Calculated properties

Calculations on substitutional Cl on the Te site (next to 6 Sb) in GeSb$_2$Te$_4$ [R3m] (on 1 of 28 sublattice sites) with r2SCAN (remark: doubtful: it includes the strain energy of another functional's geometry) yield a substitution energy of -0.39 eV.
Calculations on Co$_4$NiVS$_8$ [R3m] with HSE06 yield a largest spin moment on one atom of 2.240 μB.
Calculations on FeCoNi$_3$ [Cmcm] with MEAM (force field) yield a shear modulus (Hill average) of 88.46 GPa, a Young's modulus (Hill average) of 230.1 GPa, a Poisson's ratio (Hill average) of 0.300, a longitudinal speed of sound in a polycrystal of 5.997 km/s, a transverse speed of sound in a polycrystal of 3.204 km/s and an elastic Debye temperature of 476.1 K.
With PET-OMat-S (machine-learned potential), we obtain for CrRu$_5$Si$_4$ [P4/mmm] (remark: not the ground state) a bulk modulus of 237 GPa.
With mBEEF, we obtain for Ag9In2Bi [P4/mmm] a density of states within about 0.4 eV of the Fermi level of 0.281 states/eV per atom.
Calculations on TaCu$_2$Al [P4/mmm] with TM yield a density of states within about 0.2 eV of the Fermi level of 0.479 states/eV per atom and a mean Fermi velocity of 5.976 10⁵ m/s.
With PBEsol, we obtain for the (110) surface of Si2CGe [Fmm2] (8.1 Å film) a surface energy of 1.22 J/m2.
With PBEsol, we obtain for Ta$_2$NbMo$_{13}$ [P4/mmm] an elastic Debye temperature of 442.1 K.
Calculations on InAl$_4$AsSb$_3$P [Cm] with HSE06 yield a mean distance from Sb to its 4 nearest neighbours of 2.665 Å and a mean distance from P to its 4 nearest neighbours of 2.477 Å.
Calculations on substitutional Ag on the In site in B1 InAs (on 1 of 16 sublattice sites) with HSE06 (remark: doubtful: this method may have relaxed the cell to another structure than the given one) yield a substitution energy of 0.69 eV.
With MACE-MPA-0 (machine-learned potential), we obtain for RuCo$_2$Ni$_2$Al$_5$ [P4mm] an elastic constant C44 of 116.6 GPa, a Poisson's ratio (Hill average) of 0.272, a longitudinal speed of sound in a polycrystal of 6.895 km/s, a transverse speed of sound in a polycrystal of 3.857 km/s and an elastic Debye temperature of 555.2 K.
Calculations on Hf$_4$VC$_5$ [I4/mmm] with r2SCAN yield a formation energy of -0.94 eV/atom.
With HSE06, we obtain for substitutional vanadium on the Sr site in tetragonal SrTiO$_3$ [I4/mcm] (on 1 of 8 sublattice sites) (remark: doubtful) a calculated widest gap near the Fermi level of 1.437 eV. As measured, SrTiO3 (perovskite, I4/mcm) has a band gap of 3.25 eV (single crystal, 8 K, time-gated photoluminescence).
Calculations on a (10-10) film of FePt$_2$ (thickness: approx. 15 Å) with PBEsol yield a lattice constant a of 4.309 Å, a lattice constant b of 5.313 Å, a mean distance to the nearest neighbour of 2.505 Å and a height between the outermost atoms of 13.47 Å.
Calculations on substitutional Pd on the Si site in Hf$_3$Si$_2$ [P4/mbm] (4.17% Pd doping) with PBEsol yield a density of states within about 0.4 eV of the Fermi level of 0.669 states/eV per atom.
Calculations on Au substituting for Ni in NiGa5 [I4/mcm] (1 in 4) with r2SCAN+rVV10 (remark: doubtful) yield a substitution energy of 0.92 eV.